{"formula": "Li2MnS2", "sg": "I212121", "xc": "r²SCAN", "cell volume per atom [Å^3/atom]": 18.2}
{"formula": "MgFeGe", "sg": "Pnma", "xc": "GGA-PBE", "cell volume per atom [Å^3/atom]": 15.7}
{"formula": "NbHfGe", "sg": "#139", "xc": "r²SCAN", "cell volume per atom [Å^3/atom]": 18.2}
{"formula": "Na2K4TeO6", "sg": "#14", "xc": "r²SCAN", "cell volume per atom [Å^3/atom]": 15.4, "experimental value": "volume = 15.38 Å³/atom (diffraction)"}
{"formula": "AuFeMn4", "sg": "#123", "xc": "r²SCAN", "cell volume per atom [Å^3/atom]": 14.5}
{"formula": "Fe2RbCsTe4", "sg": "#8", "xc": "r2SCAN+rVV10", "cell volume per atom [Å^3/atom]": 35.4}
{"formula": "PdSeS", "sg": "#14", "xc": "r²SCAN", "cell volume per atom [Å^3/atom]": 21.7}
{"formula": "Cd13Sb10", "sg": "#2", "xc": "r2SCAN+rVV10", "cell volume per atom [Å^3/atom]": 28.0}
{"formula": "KVI3", "sg": "Fddd", "xc": "r2SCAN+U+rVV10", "cell volume per atom [Å^3/atom]": 38.5}
{"formula": "AlBF6", "sg": "Fm-3m", "xc": "GGA-PBE", "cell volume per atom [Å^3/atom]": 10.2}
{"formula": "TaNiLiO4", "sg": "#74", "xc": "r2SCAN+U", "cell volume per atom [Å^3/atom]": 11.1}
{"formula": "alpha-PbF2", "sg": "Pnma", "xc": "r2SCANh", "cell volume per atom [Å^3/atom]": 15.9, "experimental value": "volume = 16.01 Å³/atom (diffraction)"}
{"formula": "C14 Os2Ce", "xc": "r²SCAN", "cell volume per atom [Å^3/atom]": 18.2}
{"formula": "InPt2Li", "sg": "#225", "xc": "r²SCAN", "cell volume per atom [Å^3/atom]": 15.5}
{"formula": "ZnMgGeSe4", "sg": "#82", "xc": "r2SCAN+rVV10", "cell volume per atom [Å^3/atom]": 25.5}
{"formula": "U2CoO6", "sg": "#15", "xc": "r2SCAN+U", "cell volume per atom [Å^3/atom]": 12.8}
{"formula": "AlCd2LiO4", "sg": "#82", "xc": "r2SCANh", "cell volume per atom [Å^3/atom]": 12.7}
{"formula": "SnRbCl3", "sg": "#198", "xc": "r²SCAN", "cell volume per atom [Å^3/atom]": 37.7}
{"formula": "TlInCl2", "sg": "P-1", "xc": "r2SCAN+rVV10", "cell volume per atom [Å^3/atom]": 28.4}
{"formula": "K4Hf5O12", "sg": "P-3m1", "xc": "HSE", "cell volume per atom [Å^3/atom]": 14.4}
{"formula": "LiOsO4H2", "sg": "#43", "xc": "r²SCAN", "cell volume per atom [Å^3/atom]": 8.2}
{"formula": "K2LiSbS3", "sg": "Cc", "xc": "GGA-PBE", "cell volume per atom [Å^3/atom]": 28.6}
{"formula": "Na2C2", "sg": "#194", "xc": "r²SCAN", "cell volume per atom [Å^3/atom]": 16.4, "experimental value": "Na2C2 (I41/acd): volume = 18.29 Å³/atom (diffraction)"}
{"formula": "TiGdNaGeO6", "sg": "#7", "xc": "r2SCANh", "cell volume per atom [Å^3/atom]": 10.6}